Computed values

Within r2SCAN+SOC, a neutral Au-on-Si antisite in RbAu3Si (R3) (35-atom cell, from the pure elements) (remark: doubtful: it includes the strain energy of another functional's geometry) is found to have a ΔEf of 1.32 eV.

Mn4CuS8(001) (F-43m, No. 216) (13.8 Å film) was studied in HSEsol (remark: not the ground state), where its highest spin moment of any atom equals 3.781 Bohr magnetons.

Within HSE, the (010) surface of cobaltite (cobalt arsenic sulfide) (5.5 Å film) is found to have a surface formation energy of 1.35 J/m^2.

A neutral Mg interstitial in MgAg5Zn (P4/mmm) (28-atom cell, from the pure elements) was studied in SCAN (remark: doubtful: it includes the strain energy of another functional's geometry), where its ΔEf equals -1.00 eV.

Within r2SCAN+D3(BJ)-ATM, Nb2IrPdSi2 (Pmc21, No. 26) is found to have a density of states within about 0.4 eV of the Fermi energy of 0.461 states/eV per atom.

The (110) surface of zircon-type gadolinium chromate(V) (10.1 Å film) was studied in HSE (remark: doubtful: it includes the strain energy of another functional's geometry), where its surface formation energy equals 0.77 J/m^2.

A neutral W vacancy (VW) (site 3 of 4) in W2Se3Te (P3m1, No. 156) (36-atom cell, from the pure elements) was studied in r2SCAN+rVV10, where its ΔEf equals 3.50 eV.

TiNb3Mo5 (Imm2, No. 44) was studied in PET-MAD-S 1.6 (machine-learned potential), where its G_VRH equals 58.33 GPa, its E_VRH equals 155.2 GPa, its frequency of the highest optical mode at Γ in the computed cell equals 246.2 cm-1, its energy relative to the composition-weighted average of Nb4Mo5 and Ti4Mo5 in their I4/mmm forms equals -7.843 meV atom⁻¹, its Hill-averaged Poisson ratio equals 0.330 and its polycrystalline longitudinal elastic wave velocity vl equals 5.064 km/s.

Within DFT-LDA, GaMoO4F(100) (P4/nmm, No. 129) (13.6 Å film) is found to have a valence band maximum below the vacuum level of 8.35 eV.

LaYS2 (R-3m, No. 166) was studied in GGA-PBEsol, where its heat of formation equals -2.21 eV/atom.

Within r2SCAN+D3(BJ), a Ge dopant on a Ga site (GeGa) (site 2 of 2) in InGaSe2 (Pmm2, No. 25) (1 in 8) is found to have an a-axis length of 3.916 Å, a b-axis length of 16.52 Å, a c lattice constant of 6.755 Å, a mean dopant–neighbour distance over the 4 closest atoms of 2.574 Å and a per-atom volume change ΔV/V0 of 0.393 %.

Nb2Co2GaSb(110) (I-42d, No. 122) (8.2 Å film) was studied in DFT-LDA (remark: doubtful: it includes the strain energy of another functional's geometry), where its surface formation energy equals 2.43 J/m^2.

Au3Ag6In2(001) (C2/m, No. 12) (10.1 Å film) was studied in HSE, where its vacuum work function equals 4.16 eV.

A neutral Cd vacancy (VCd) (site 3 of 6) in cadmium(II) sulfide (CdS) (P1, No. 1) (36-atom cell) was studied in HSE, where its calculated width of the largest electronic gap close to EF equals 1.810 eV and its calculated energy gap between occupied and unoccupied states equals 0.000 eV. In the lab, undoped CdS (P63mc) shows a band gap of 2.42 eV.

Au2Cu(10-10) (P-62m, No. 189) (19.5 Å film) was studied in r²SCAN, where its vacuum work function equals 4.89 eV.

wolframite-type nickel(II) molybdate was studied in optB86b-vdW+U (remark: not the ground state), where its highest spin moment of any atom equals 1.754 Bohr magnetons. Measurements on NiMoO4 (C2/m) find an ordered moment of 1.62 μB (for Ni, 1.5 K, neutron powder diffraction).

Within HSE, InGa2As3(110) (C2221, No. 20) (11.0 Å film) is found to have a calculated minimum direct band gap of 1.604 eV.

A Mg dopant on a K site (MgK) in potassium tantalum oxide (KTaO3) (Pm-3m, No. 221) (1 in 8) was studied in PET-MAD-S 1.6 (machine-learned potential) (remark: doubtful: the cell's symmetry or starting geometry may have kept it from a lower structure), where its energy of substitution equals 1.15 eV.

Within BLYP, Mn5Si3-type Zr5Si3 (P63/mcm, No. 193) is found to have a density of states within about 0.4 eV of the Fermi energy of 0.553 states/eV per atom.

A freestanding sheet of zirconium(IV) selenide (ZrSe2) (P-6m2, No. 187) (1 layer) was studied in HSE06+D3, where its electron affinity χ equals 5.41 eV. Experimentally, ZrSe2 (P-3m1) has an electron affinity of 5.02 eV ((001) face, photoemission threshold minus known band gap).

TaTi2O6 (P-31m, No. 162) was studied in r²SCAN, where its magnetic moment per atom equals 0.11 Bohr magnetons per atom.

A Rh dopant on a Sb site (RhSb) (site 1 of 3) in hexagonal Sb2Te (1 in 24) was studied in optB88-vdW, where its density of states within about 0.4 eV of the Fermi energy equals 0.304 states/eV per atom.

Cd substituting for In in LaPd3In2 (P63/mmc) (25% Cd) was studied in r²SCAN, where its density of states within about 0.4 eV of the Fermi energy equals 0.490 states/eV per atom.

Within HISS, Cs2SrMnBr6(10-10) (P-3m1, No. 164) (13.3 Å film) is found to have a valence band maximum below the vacuum level of 6.66 eV.

A neutral Ni-on-Sn antisite (NiSn) in Sc5Ni2Sn (Fmmm, No. 69) (32-atom cell, from the pure elements) was studied in GGA-PBEsol, where its ΔEf equals 1.28 eV.

Within r²SCAN, a neutral Zn-on-In antisite (ZnIn) (site 1 of 2) in ZnIn2SnO6 (R3, No. 146) (40-atom cell) is found to have a calculated width of the largest electronic gap close to EF of 1.786 eV and a calculated energy gap between occupied and unoccupied states of 0.000 eV.

Pb2Sn4S3Se3 (P3m1) was studied in GGA-PBEsol, where its a-axis length equals 4.165 Å and its c lattice constant equals 20.44 Å.

N substituting for C (site 4 of 6) in Sn3Si5C6Ge2 (P1) (1 in 12) was studied in HSE, where its energy of substitution equals -0.38 eV.

TlCrOsO6(11-20) (P312, No. 149) (5.1 Å film) was studied in EV93, where its magnetic moment per atom equals 0.11 Bohr magnetons per atom.

Ru7Rh5 (P-6m2) was studied in WC, where its density of states within about 0.4 eV of the Fermi energy equals 1.028 states/eV per atom.

Within SCAN, Mg2SSe(010) (Pmmn, No. 59) (5.3 Å film) (remark: doubtful: it includes the strain energy of another functional's geometry) is found to have a surface formation energy of 0.39 J/m^2.

Within GGA-PBEsol, Ga2Al3As2Sb3 (R3m, No. 160) is found to have a min. optical phonon freq. at Γ (imag. as negative) of 35.40 cm-1.